Within r2SCAN+rVV10, CuGeAsTe [Pmn21, #31] is found to have a total magnetic moment per atom of 0.00 μB/atom.
Within r²SCAN, an Y2Ni2Ga7Ge(001) slab [I4mm, #107] (spin polarization neglected) is found to have a surface energy γ of 0.94 J m⁻².
anti-K2NiF4-type K4OBr2 was studied in AFQMC on cohesion (with the RPA's size correction), where its cohesive energy from auxiliary-field quantum Monte Carlo equals 2.942 eV per atom and its correlation fraction of the cohesive energy (E_coh^corr/E_coh) equals 36 %.
As measured, AgAlSe2 (I-42d) has a volume of 23.83 Å³/atom (diffraction). chalcopyrite AgAlSe2 [I-42d, #122] was studied in AFQMC on the volume (with the RPA's size correction), where its B0 (AFQMC) equals 61.5 GPa, its AFQMC atomic volume equals 24.31 Å³ per atom and its relative AFQMC correction to the equilibrium volume equals -1.2 %.
Within the RPA on a reaction (on r2SCAN's orbitals), TlTeSe2 [P-1] is found to have a RPA energy of the decomposition reaction yielding solid selenium of -0.42 eV per Se atom.
Pb3GeO5 [P21] was studied in r2SCANh, where its computed smallest direct gap equals 3.49 eV, its calculated density equals 8.30 g cm⁻³ and its energy relative to the most stable decomposition products equals -2 meV/atom.
Within r2SCAN+DMFT at 600 K with U = 4 eV and a fixed double counting, paramagnetic, Mo3B2 [P4/mbm] (u: 4.0, double counting: fixed, bands: r2scan, kelvin: 600) is found to have a charge gap of the paramagnetic DMFT solution of 0.0 eV, a mass enhancement m*/m from DFT+DMFT of 1.11, a Sommerfeld coefficient γ per formula unit from DMFT of 5.9 mJ/(mol K²), a largest long-lived local moment of the paramagnet along a single axis from dynamical mean-field theory of 0.10 μ_B and a largest DMFT instantaneous on-site magnetic moment (z component) of 1.716 μ_B.
Within r²SCAN, AgAlSnTe4 [I-4, #82] is found to have a total magnetic moment per atom of 0.00 μB/atom.
RbCoCrF6 [C2/m, #12] was studied in r2SCAN+U, where its calculated density equals 3.78 g cm⁻³ and its energy relative to the most stable decomposition products equals -2 meV/atom.
Ba8As5H [I-4, #82] was studied in the RPA on formation and cohesion (on r2SCAN's orbitals) (remark: from grey As), where its RPA formation energy equals -1.21 eV per atom.
Within r²SCAN, Au2RhIn [P4/mmm, #123] is found to have an average volume per atom of 17.0 Å³ per atom.
NdNiC2 [Amm2, #38] was studied in r²SCAN, where its compression modulus equals 154 GPa.